compound & space group & functional & result & measured \\
\hline
RhCu3 & Pm-3m & PET-OMAD-S (machine-learned potential) & isotropic shear modulus μ (Hill approximation) 56.68 GPa; modulus of elasticity (Hill average) 153.9 GPa; maximum zone-centre phonon frequency ω_max of the modelled cell 248.1 cm^-1; mixing enthalpy (reference states: Rh and Cu, both in space group Fm-3m) 62.59 meV/atom; Voigt-Reuss-Hill Poisson ratio ν_VRH 0.357; vL (polycrystal) 5.006 km s⁻¹ & - \\
HgGaO2 & P63/mmc & PET-MAD-S 1.6 (machine-learned potential) & isotropic shear modulus μ (Hill approximation) 37.87 GPa; modulus of elasticity (Hill average) 103.7 GPa; C11 240.3 GPa; C12 94.42 GPa; C13 49.42 GPa; C33 323.9 GPa & - \\
Mg2CaC3N6 & C2/m & PET-OMAD-S (machine-learned potential) & isotropic shear modulus μ (Hill approximation) 28.51 GPa; modulus of elasticity (Hill average) 77.24 GPa; maximum zone-centre phonon frequency ω_max of the modelled cell 2094 cm^-1; mixing enthalpy with respect to R-3m CaCN2 and R-3m MgCN2 9.085 meV/atom; Voigt-Reuss-Hill Poisson ratio ν_VRH 0.354; vL (polycrystal) 7.207 km s⁻¹ & - \\
antiperovskite AlLa3N & - & MACE-MPA-0 (machine-learned potential) & isotropic shear modulus μ (Hill approximation) 34.65 GPa; modulus of elasticity (Hill average) 88.14 GPa; C11 113.5 GPa; C12 39.79 GPa; C44 33.26 GPa; Voigt-Reuss-Hill Poisson ratio ν_VRH 0.272 & - \\
fluorite-type SrCl2 & Fm-3m & LDA & isotropic shear modulus μ (Hill approximation) 16.79 GPa; modulus of elasticity (Hill average) 44.71 GPa; C11 82.05 GPa; C12 25.35 GPa; C44 11.65 GPa & shear modulus = 14.34 GPa (fluorite, 300 K, Hill average of single-crystal constants, pulse ultrasonic elastic constants), C11 = 70.2 GPa, C12 = 16.4 GPa (195 K, ultrasonic pulse echo), C44 = 9.72 GPa (195 K, ultrasonic pulse echo) \\
SnZnMg & F-43m & PET-OMAD-S (machine-learned potential) & isotropic shear modulus μ (Hill approximation) 21.76 GPa; modulus of elasticity (Hill average) 57.64 GPa; C11 77.80 GPa; C12 43.02 GPa; C44 25.29 GPa; Voigt-Reuss-Hill Poisson ratio ν_VRH 0.324 & - \\
rock-salt NaF & Fm-3m & PBEsol & isotropic shear modulus μ (Hill approximation) 32.22 GPa; modulus of elasticity (Hill average) 79.57 GPa; C11 105.8 GPa; C12 22.16 GPa; C44 27.03 GPa; maximum zone-centre phonon frequency ω_max of the modelled cell 285.1 cm^-1 & shear modulus = 30.7 GPa, Young's modulus = 77 GPa (cubic, 293 K, polycrystal average from single-crystal data), C11 = 108.5 GPa (4.2 K), C12 = 24.4 GPa (single crystal, 298 K), C44 = 28.2 GPa (B1, single crystal, 298 K, adiabatic) \\
Nb2Fe2SbAs & P-4m2 & PET-OMAD-S (machine-learned potential) & isotropic shear modulus μ (Hill approximation) 79.34 GPa; modulus of elasticity (Hill average) 206.1 GPa; maximum zone-centre phonon frequency ω_max of the modelled cell 326.6 cm^-1; mixing enthalpy with respect to F-43m NbFeSb and F-43m NbFeAs 25.84 meV/atom; Voigt-Reuss-Hill Poisson ratio ν_VRH 0.299; vL (polycrystal) 5.697 km s⁻¹ & - \\
PbNi3 & Pm-3m & PET-OMAD-S (machine-learned potential) & isotropic shear modulus μ (Hill approximation) 60.78 GPa; modulus of elasticity (Hill average) 162.0 GPa; C11 224.8 GPa; C12 129.9 GPa; C44 71.72 GPa; Voigt-Reuss-Hill Poisson ratio ν_VRH 0.333 & - \\
L12 Ir3Zr & - & PET-OMat-S (machine-learned potential) & isotropic shear modulus μ (Hill approximation) 154.4 GPa; modulus of elasticity (Hill average) 386.9 GPa; C11 400.6 GPa; C12 191.0 GPa; C44 200.1 GPa; Voigt-Reuss-Hill Poisson ratio ν_VRH 0.253 & - \\
AgCuAl3 & P3m1 & SevenNet-l3i5 (machine-learned potential) & isotropic shear modulus μ (Hill approximation) 16.44 GPa; modulus of elasticity (Hill average) 46.31 GPa; C11 120.4 GPa; C12 80.80 GPa; C13 66.42 GPa; C33 100.9 GPa & - \\
MgO & Fm-3m & PBEsol & isotropic shear modulus μ (Hill approximation) 127.6 GPa; modulus of elasticity (Hill average) 303.0 GPa; C11 300.5 GPa; C12 91.71 GPa; C44 146.0 GPa; Voigt-Reuss-Hill Poisson ratio ν_VRH 0.187 & shear modulus = 130.3 GPa (periclase, 298 K, isotropic average), Young's modulus = 310 GPa (ceramic, typical value), C11 = 294 GPa (periclase, single crystal, 298 K, adiabatic), C12 = 93 GPa (periclase, single crystal, 298 K), C44 = 156.13 GPa (single crystal, 298 K), Poisson's ratio = 0.182 (periclase, 298 K, isotropic average from single crystal, ultrasonic interferometry) \\